DFT results

HgZn3Te4 in Cm; r2SCAN+D3(BJ); cell volume per atom 29.7 A^3/atom
Ta$_2$CaSr$_3$O$_9$ in P$\bar{3}$m1; OFR2; cell volume per atom 14.0 A^3/atom
rock-salt titanium carbide in Fm$\bar{3}$m; r2SCAN meta-GGA; cell volume per atom 10.2 A^3/atom [experiment: volume = 10.13 Å³/atom (diffraction)]
Ni$_5$Nb in Cmmm; optB86b-vdW; cell volume per atom 11.6 A^3/atom
Nb2GaAl3 in R-3m, at 6 GPa; DFT (PBEsol); cell volume per atom 14.9 A^3/atom
AlW$_2$Mo$_3$ in P4/mmm; WC; cell volume per atom 15.5 A^3/atom
ordered In$_{0.5}$Ga$_{0.5}$S$_{0.25}$Se$_{0.75}$ in Pm, -1% biaxial strain in the (001) plane; rVV10; cell volume per atom 26.9 A^3/atom
In$_2$Co in I4/mcm; DFT (PBEsol); cell volume per atom 18.2 A^3/atom [experiment: In2Co (Fddd): volume = 18.46 Å³/atom (diffraction)]